At the Stillinger-Weber (force field) level, monoclinic ordered Zn0.75Hg0.25S0.25Se0.75 (No. 6) shows a mean atomic volume of 23.3 Å³ per atom.
At the r2SCAN meta-GGA level, rhombohedral Cu6S3Se2Te (No. 160) shows a mean atomic volume of 19.3 Å³ per atom.
According to PET-OMAD-S (machine-learned potential), orthorhombic La2CuO4 (-1% biaxial strain in the (001) plane) (remark: doubtful: it relaxed to a cell whose proportions differ from the given one's by over 8%) has a mean atomic volume of 13.7 Å³ per atom. In the lab, unstrained La2CuO4 (Cmce) shows a volume of 13.58 Å³/atom (diffraction).
At the DFT (PBEsol) level, hexagonal Mn6Bi2P (No. 189) (spins ferromagnetic) shows a mean atomic volume of 15.1 Å³ per atom.
According to HSE06+D3(BJ), hexagonal CS2 (No. 194) (at 1.5 GPa) has a mean atomic volume of 12.5 Å³ per atom.
At the r2SCAN+rVV10 level, trigonal HfSnSe4 (No. 164) (+2% biaxial strain in the (0001) plane) shows a mean atomic volume of 26.5 Å³ per atom.
At the rev-vdW-DF2 level, monoclinic CuGaTe2 (No. 6) (-1.6% biaxial strain in the (001) plane) shows a mean atomic volume of 25.5 Å³ per atom.
At the r2SCAN meta-GGA level, Cu2ZnGeS4 (Ama2) (-1% biaxial strain in the (001) plane) shows a mean atomic volume of 18.4 Å³ per atom.
At the MACE-MPA-0 (machine-learned potential) level, V4Mn3 (R-3m) shows a mean atomic volume of 12.2 Å³ per atom.
At the r2SCAN meta-GGA level, monoclinic Ge6Si5C3 (No. 8) (at 8 GPa) shows a mean atomic volume of 15.6 Å³ per atom.
At the DFT (PBEsol) level, tetragonal ordered ScRh2Sn0.5Ge0.5 (No. 129) shows a mean atomic volume of 15.3 Å³ per atom.
According to rVV10, trigonal Rh5Cu (No. 164) has a mean atomic volume of 14.2 Å³ per atom.
According to DFT (PBEsol), cubic ZnFe3S4 (No. 215) (remark: not the ground state; doubtful) has a mean atomic volume of 14.8 Å³ per atom.
According to rev-vdW-DF2, monoclinic PtZr2Se3Te2S (No. 8) has a mean atomic volume of 26.1 Å³ per atom.
According to r2SCAN+D3(BJ), triclinic C10H11NTe (No. 2) (at 4 GPa) has a mean atomic volume of 8.6 Å³ per atom. Experiment gives C10H11NTe (P-1) at ambient pressure a volume of 11.24 Å³/atom (294 K, diffraction).
At the DFT (PBEsol) level, monoclinic Cu2ZnGeS2Te2 (No. 5) (-1.2% biaxial strain in the (001) plane) shows a mean atomic volume of 21.8 Å³ per atom.
At the MACE-MPA-0 (machine-learned potential) level, tetragonal Co4Ni3Ga (No. 139) shows a mean atomic volume of 11.3 Å³ per atom.
At the HSE06 hybrid DFT level, Fe8Co4SiGe3 (P-43m) (remark: doubtful) shows a mean atomic volume of 12.1 Å³ per atom.
At the OFR2 level, hexagonal MgVN2 (No. 194) shows a mean atomic volume of 9.0 Å³ per atom.
At the MACE-MPA-0 (machine-learned potential) level, FePt3Ni12 (P4/mmm) shows a mean atomic volume of 12.0 Å³ per atom.
At the PET-MAD-S 1.6+D3(BJ) (machine-learned potential) level, C27H22N2O (P-1) (at 2 GPa) shows a mean atomic volume of 7.9 Å³ per atom. Experimentally, C27H22N2O (P-1) at ambient pressure has a volume of 9.21 Å³/atom (110 K, diffraction).
According to GFN1-xTB (tight binding), hcp Ti (+0.5% biaxial strain in the (11-20) plane) has a mean atomic volume of 18.4 Å³ per atom. Experimentally, unstrained Ti (P63/mmc) has a volume of 17.66 Å³/atom (diffraction).
According to r2SCAN+rVV10, trigonal InAl3N3Sb (No. 156) has a mean atomic volume of 14.9 Å³ per atom.
According to PET-MAD-S 1.6 (machine-learned potential), hexagonal Lu6IrTeSe (No. 190) has a mean atomic volume of 23.7 Å³ per atom.